According to vdW-DF3-opt1, hexagonal ZrNiCuAl (space group P6₃mc) has a cell volume per atom of 14.7 Å³/atom. According to DFT-r2SCAN, L10 VIr (space group P4/mmm) (+1% equibiaxial strain in (100)) has a cell volume per atom of 13.8 Å³/atom. Measurements on unstrained VIr (P4/mmm) find a volume of 13.79 Å³/atom (diffraction). According to DFT-HSE06, CaCu2GeS4 (space group I222) has a cell volume per atom of 20.8 Å³/atom. According to r²SCAN+rVV10, orthorhombic Ag₅Pt (space group Cmmm) has an electronic DOS in a window of about ±0.2 eV centered on the Fermi energy of 0.248 states/eV per atom. According to DFT-r2SCAN, BaPdZn2 (space group R-3m) (+2.4% biaxial strain in the (0001) plane) (remark: without LO-TO splitting) has a maximum zone-center phonon frequency (no LO-TO splitting) of 149 1/cm. At the MACE-MPA-0 (machine-learned potential) level, tetragonal CdPtAl₅ (space group P4/mmm) shows a ΔEf of -0.26 eV atom⁻¹. According to DFT-HSE06, orthorhombic NbW₂RuC₄ (space group Cmm2) has a ΔEf of -0.12 eV atom⁻¹. At the BEEF-vdW level, In5Zn (space group C2/m) (remark: doubtful: it includes the strain energy of another functional's geometry) shows a ΔEf of 0.09 eV atom⁻¹. According to DFT-r2SCAN, ScAlPAs (space group R3m) has an a of 4.076 Å, a unit-cell edge length c of 40.74 Å, a calculated density of 3.023 g/cc, an average distance from each atom to its closest neighbor of 2.471 Å, a minimum distance from P to its nearest neighbors of 2.374 Å and a maximum first-shell P–neighbour separation r_max of 2.574 Å. According to vdW-DF-cx, tetragonal HfTiPd (space group P4/nmm) has an electronic DOS in a window of about ±0.2 eV centered on the Fermi energy of 0.703 states/eV per atom. At the optB86b-vdW level, rhombohedral TiTa₃Nb₂N₆ (space group R32) shows an electronic DOS in a window of about ±0.4 eV centered on the Fermi energy of 0.288 states/eV per atom. According to LAK, cubic TiPdCuIn (space group F4̄3m) has a ΔEf of -0.32 eV atom⁻¹. According to DFT-r2SCAN, tetragonal Zr₂Ti₂PbAs (space group I4mm) (in the unit cell of Zr₂Ti₂PbSb) has a lowest optical phonon frequency at Γ (imaginary shown as negative) of 81.46 1/cm. At the DFT (LDA) level, tetragonal LiTlS (space group P4/nmm) shows an electron effective mass of 0.23 m₀. According to PET-MAD-S 1.6 (machine-learned potential), NiB (space group I41/amd) has a cell volume per atom of 7.9 Å³/atom. In the lab, NiB (Cmcm) shows a volume of 8.02 Å³/atom (diffraction). According to AM05, tetragonal BaAuPb₃ (space group I4mm) (remark: without LO-TO splitting) has a maximum zone-center phonon frequency (no LO-TO splitting) of 130 1/cm.